HSE06 run on Sr2Sc2O5 (P4/mmm) (remark: doubtful) finished: hole mass (harmonic mean over directions) = 1.122 m_e
mBEEF run on ordered TaSnS3.5Se0.5 (P3m1), applied [11-20]–[1-100] shear of +4.5% finished: calculated band gap = 0.00 eV
v2-sregTM run on TaCr2Ga (P4/mmm) finished: density of states within about 0.2 eV of the Fermi level = 0.906 states/eV per atom, mean Fermi velocity = 2.659 10⁵ m/s, spin polarisation near the Fermi level = 1.21 %, largest spin moment on one atom = 1.837 μB
WC run on hexagonal Ni2In (P63/mmc) finished: volume = 13.5 Å³/atom [experiment: volume = 12.97 Å³/atom (diffraction)]
PBEsol run on aluminate sodalite Sr4Al6O12S finished: bulk modulus = 87 GPa
r2SCAN run on Au2MgSiS3Se (Cm) finished: calculated smallest direct gap = 1.849 eV
r2SCAN+D3(BJ) run on C3H12AlN (R3m), external pressure of 1 GPa (remark: doubtful: two programs disagree under rVV10) finished: electron effective mass = 1.63 m_e
HSE06 run on yttrium(III) iodide (P6_3/m), in the unit cell of NpI3 finished: calculated band gap = 3.09 eV
PBEsol0 run on MgLa2SiO6 (R-3) finished: calculated smallest direct gap = 6.449 eV
HSE06 run on ordered Cd0.2Zn0.8Se0.6Te0.4 (Cm), +1.6% (001) biaxial strain finished: electron effective mass = 0.12 m_e
r2SCAN+D3(BJ) run on ZrSnS4 (C2/m) finished: volume = 23.1 Å³/atom
r2SCAN+SOC run on Heusler TiFe2Ga (remark: doubtful) finished: density of states within about 0.2 eV of the Fermi level = 1.147 states/eV per atom, largest spin moment on one atom = 2.502 μB, largest orbital moment on one atom, in size = 0.083 μB